hexagonal TaSi2: calculated and measured properties

### C13
| source | value | notes |
|---|---|---|
| experiment | 90.1 GPa | resonant ultrasound spectroscopy |
| PBEsol | 92.67 GPa | calculated |
| PET-OMAD-S (machine-learned potential) | 102.7 GPa | calculated |
| r2SCAN | 92.3 GPa | calculated |

### Bulk modulus
| source | value | notes |
|---|---|---|
| experiment | 192.5 GPa | 295 K, resonant ultrasound spectroscopy |
| r2SCAN | 196 GPa | calculated |
| PBE | 185 GPa | calculated |
| PET-OMAD-S (machine-learned potential) | 179.2 GPa | calculated |
| PBEsol | 197.3 GPa | calculated |
| r2SCAN+rVV10 | 199 GPa | calculated |

### Shear modulus
| source | value | notes |
|---|---|---|
| experiment | 151 GPa | 295 K, resonant ultrasound spectroscopy |
| r2SCAN+rVV10 | 160 GPa | calculated |
| PBEsol | 152.2 GPa | calculated |
| PET-OMAD-S (machine-learned potential) | 127.2 GPa | calculated |
| PBE | 143 GPa | calculated |
| r2SCAN | 157 GPa | calculated |

### C12
| source | value | notes |
|---|---|---|
| experiment | 78.4 GPa | resonant ultrasound spectroscopy |
| r2SCAN | 75.9 GPa | calculated |
| PET-OMAD-S (machine-learned potential) | 71.16 GPa | calculated |
| PBEsol | 82.8 GPa | calculated |

### Band gap
| source | value | notes |
|---|---|---|
| experiment | 0 eV | a metal, no gap |
| revTPSS | 0.00 eV | calculated |
| WC | 0.00 eV | calculated |
| BLYP | 0.00 eV | calculated |
| rSCAN | 0.00 eV | calculated |
| vdW-DF-cx | 0.00 eV | calculated |
| optB86b-vdW | 0.00 eV | calculated |
| LDA | 0.00 eV | calculated |
| RPBE | 0.00 eV | calculated |
| r2SCAN+rVV10 | 0.00 eV | calculated |
| PBE | 0.00 eV | calculated |
| optB88-vdW | 0.00 eV | calculated |
| PBEsol | 0.00 eV | calculated |
| r2SCAN+SOC | 0.00 eV | calculated |
| r2SCAN | 0.00 eV | calculated |

### Young's modulus
| source | value | notes |
|---|---|---|
| experiment | 359 GPa | 295 K, resonant ultrasound spectroscopy |
| r2SCAN+rVV10 | 378 GPa | calculated |
| PBEsol | 363.1 GPa | calculated |
| PET-OMAD-S (machine-learned potential) | 308.6 GPa | calculated |
| r2SCAN | 371 GPa | calculated |
| PBE | 340 GPa | calculated |